Benchmark for layered perovskite K2ZnF4

Lattice constant c: experiment: 13.109 Å (K2NiF4 type); 13.05 Å (K2NiF4 type); 13.11 Å (298 K, powder X-ray diffraction) | calculated: DFT-PBEsol 12.99 Å; DFT-HSE06 13.14 Å; DFT-r2SCAN 13.04 Å
Lattice constant a: experiment: 4.058 Å (K2NiF4 type) | calculated: DFT-PBEsol 4.067 Å; DFT-HSE06 4.087 Å; DFT-r2SCAN 4.047 Å
Volume: experiment: 15.42 Å³/atom (diffraction) | calculated: PET-MAD-S 1.6 (machine-learned potential) 15.26 Å³/atom; DFT-PBE 16.24 Å³/atom; r²SCAN0 15.03 Å³/atom; DFT-PBEsol 15.35 Å³/atom; DFT-HSE06 15.66 Å³/atom; DFT-r2SCAN 15.26 Å³/atom; DFT (LDA) 14.34 Å³/atom; r²SCAN+rVV10 15 Å³/atom; r²SCAN+D3(BJ) 15.04 Å³/atom; SevenNet-l3i5 (machine-learned potential) 16.28 Å³/atom; rev-vdW-DF2 15.56 Å³/atom; PBE0 15.63 Å³/atom